{"compound": "ordered InP0.4As0.6", "space_group": "Cm, No. 8", "system": "at a pressure of 6 GPa", "method": "optB88-vdW", "calculated min. direct gap [eV]": 0.449, "lab value": "InP0.4As0.6 (alloy, F-43m): band gap 0.79 eV (film, 77 K, photoluminescence)"}
{"compound": "AlGaIn2Sb4", "space_group": "Cm, No. 8", "method": "evGW0@r2SCAN", "calculated min. direct gap [eV]": 0.705}